In3Al2P2Sb3 [R3m] by DFT-r2SCAN => cell volume per atom 29.0 Å³/atom
LaNaOS [P4/nmm] by DFT-PBEsol => lowest zone-center optical phonon frequency (negative if imaginary) 58.87 cm^-1, mean high-frequency relative permittivity 5.067, directionally averaged long-wavelength refractive index 2.251, double refraction (ne − no) -0.110
intermetallic TiTaAl2 [Cmmm] by DFT-r2SCAN => formation energy per atom -0.38 eV atom⁻¹
Cu3 S1 Se1 [R3] by DFT-r2SCAN => mass per unit volume 6.303 g/cm^3, average distance from each atom to its closest neighbor 2.358 angstrom, average distance from S to its 6 nearest neighbors 2.372 angstrom, average distance from Se to its 6 nearest neighbors 2.477 angstrom
As1 S1 Sc1 Se3 [P1] by GW (G₀W₀@r2SCAN) => computed Eg^dir 1.484 eV
Be2 Hg1 S2 Se1 [R3m] by DFT-PBEsol => me* 0.11 m_e
Cd1 S1 Te4 Zn4 [I-4] by PBE0-1/3 (remark: without LO-TO splitting) => highest Γ-point phonon frequency 280 cm^-1
intermetallic Zr2Ga [I4/mmm] by PET-OMAD-S (machine-learned potential) => cell volume per atom 19.5 Å³/atom; vs observed: Zr2Ga (I4/mcm): volume 20.39 Å³/atom (diffraction)
intermetallic Zr2RuZn2 [I4/mmm] by PET-OMat-S (machine-learned potential) => lowest zone-center optical phonon frequency (negative if imaginary) 72.35 cm^-1
Ca2PdSn [P4/mmm] by DFT-r2SCAN => unscreened plasma energy averaged over polarisation directions 5.443 eV, ωp (basal plane) 6.280 eV, intraband plasma frequency ωp (E ∥ c) 3.162 eV, bulk resistivity × MFP, directional mean 16.40 10⁻¹⁶ Ω m², basal-plane resistivity scaling figure of merit (ρ0λ) 12.51 10⁻¹⁶ Ω m², ρ × λ parallel to the c axis 43.40 10⁻¹⁶ Ω m²
intermetallic CaNb2Ir2 [I4/mmm] by DFT-HSE06 => formation energy per atom -0.55 eV atom⁻¹
hafnium tungsten silicide HfW2Si6 [C222] by MS2 => formation energy per atom -0.22 eV atom⁻¹
barium strontium mercury arsenide BaSrHgAs2 [Cmc21] by DFT-r2SCAN => mass per unit volume 6.262 g/cm^3, average distance from each atom to its closest neighbor 2.935 angstrom, a-axis length 4.544 angstrom, b-axis lattice constant 17.65 angstrom, c-axis lattice parameter 7.608 angstrom, average As-site bond length (first coordination sphere) 3.087 angstrom
TiIrGe [P-6m2] by DFT-r2SCAN => a-axis length 4.254 angstrom, c-axis lattice parameter 2.865 angstrom, mass per unit volume 11.57 g/cm^3, average distance from each atom to its closest neighbor 2.585 angstrom
intermetallic Ti6Mo2CuNi3 [I4mm] by EAM (force field) => cell volume per atom 15.1 Å³/atom
Ba1 Cd1 Cl2 H2 O2 [P3m1] by DFT-r2SCAN => orientationally averaged effective hole mass (harmonic average) 2.854 m_e